Computed values

B27 titanium monosilicide by PBE -> lattice constant a 6.534 Å, lattice constant b 3.649 Å, lattice constant c 5.007 Å; vs observed: a = 6.55, b = 3.64, c = 4.99 Å (published cell of synthetic TiSi, on the paper's own axes)
L10 FePt (P4/mmm), (110) surface, 11.4 Å film by PBEsol -> surface energy 2.56 J/m²
MoTeSe (C2/m) by PET-MAD-S 1.6+D3(BJ) (machine-learned potential) -> volume 23.2 Å³ per atom
AlSb (aluminum antimonide), slab cut parallel to the (11-20) plane, ≈11 Å thick, Sb → P substitution at the outermost Sb sites by PBEsol -> ionization energy 5.39 eV
ScIn3O6 (R3) by PBEsol -> lattice constant a 5.462 Å, lattice constant c 14.49 Å
ScVTe10 (Amm2), sheet, 2 layers by PBE+D3(BJ) (remark: doubtful) -> density of states within about 0.2 eV of the Fermi level 0.386 states/eV per atom, spin polarisation near the Fermi level 32.44 %
Sn2CGe (P6_3mc), (10-10) slab, 6.8 Å thick film by PBEsol -> mean distance to the nearest neighbour 2.281 Å, distance between the film's outermost nuclei 6.651 Å, shortest distance between two atoms 2.112 Å
MgCd2PAs (P3m1), (11-20) slab, 4.2 Å thick film by PBEsol -> surface energy 0.60 J/m²
MgScB4 (Pmmm), neutral Sc-on-Mg antisite defect, calculated in a cell of 24 atoms by PBE -> density of states within about 0.4 eV of the Fermi level 0.233 states/eV per atom
TaNb2VO10 (P-4), neutral Ta-on-Nb antisite, 28-atom cell by PBEsol -> mean outward shift of the defect site's first shell of neighbours 0.002 Å, largest shift of a host atom 0.016 Å
ZrTiN2 (R-3m), neutral vacant Ti site, calculated in a cell of 28 atoms by PBE -> density of states within about 0.4 eV of the Fermi level 0.296 states/eV per atom
Ta2WMoSi8 (Cmm2), (010) surface, 4.0 Å film by PBEsol -> surface energy 2.45 J/m²
Hf2Zr2Te3S2Se3, sheet by HSE06 (remark: doubtful: the step to a band edge, which was taken from another method's bands, may not hold here) -> work function 5.05 eV
SnCuO2 (Cm) by rVV10 -> density of states at the Fermi level 0.268 states/eV per atom
Hf3ZrO8 (Amm2) by r²SCANh -> theoretical widest gap near the Fermi level 5.872 eV, theoretical gap between filled and empty levels 5.872 eV
NaSbO2 (C2/c) by r2SCAN -> electron effective mass 0.45 electron masses
PdSeS (P2_1/c), neutral S-on-Se antisite defect, vs. pure elements, 24 atoms/cell by rev-vdW-DF2 -> formation energy -0.23 eV
LaY3Sc4O12 (Pm) by PBEsol -> formation energy -3.65 eV per atom
cinnabar-type CdTe (P3221) by SevenNet-l3i5 (machine-learned potential) -> volume 32.3 Å³ per atom; vs observed: CdTe (F-43m): volume 34.01 Å³/atom (diffraction)
CoPtSi2 (Pmc2_1), (010) slab, 5.9 Å thick film by PW91 (remark: doubtful: it includes the strain energy of another functional's geometry) -> surface energy 1.98 J/m²
IrNi2CuPtAl5 (Cm) by MACE-MPA-0 (machine-learned potential) -> bulk modulus 140 GPa
WTi3Si2Ge2 (Pm), Sb at the Si position (next to 6 Si, 5 Ti and 1 W), site fraction 1/8 by rev-vdW-DF2 -> density of states within about 0.4 eV of the Fermi level 0.625 states/eV per atom
AuCuO (Cmme), neutral Cu vacancy, 24-atom cell by PBEsol -> theoretical widest gap near the Fermi level 0.227 eV, theoretical gap between filled and empty levels 0.000 eV
BaSrZrGeO6 (F-43m), neutral vacant Sr site, vs. pure elements, 40 atoms/cell by TPSS (remark: doubtful: it includes the strain energy of another functional's geometry) -> formation energy 8.54 eV
GaAl3O6 (R3), neutral Ga-on-Al antisite defect (site 2 of 3), calculated in a cell of 70 atoms by HSE06 -> theoretical widest gap near the Fermi level 6.315 eV, theoretical gap between filled and empty levels 6.315 eV; vs observed: GaAl3O6 (alloy, R-3c): band gap 7.88 eV (film, XPS energy-loss onset)
NaYF4 (sodium yttrium fluoride), slab cut parallel to the (11-20) plane, slab thickness ca. 8 Å, Miller indices {110} referred to the underlying cubic lattice by PBE -> electron affinity 1.14 eV
SnSi2Ge2 (Cm) by GFN1-xTB (tight binding) -> volume 24.6 Å³ per atom
Ga3AlP3As (R3m), (11-20) slab, 5.8 Å thick film by SCAN -> ionization energy 5.58 eV
BaBe3O4 (P-62c), Cl at the O position (5-fold site), site fraction 1/32 by PBE -> theoretical widest gap near the Fermi level 3.445 eV, theoretical gap between filled and empty levels 0.657 eV
Cd2Zn2TeSe3 (Fmm2) by HSE06 -> theoretical band gap 1.58 eV
YScSiO5 (C2), neutral vacant O site (site 9 of 10), vs. pure elements, 32 atoms/cell by PBEsol -> formation energy 5.77 eV
Si2CGe (P3m1), P at the Ge position, with 25% phosphorus by LAK -> density of states within about 0.4 eV of the Fermi level 0.215 states/eV per atom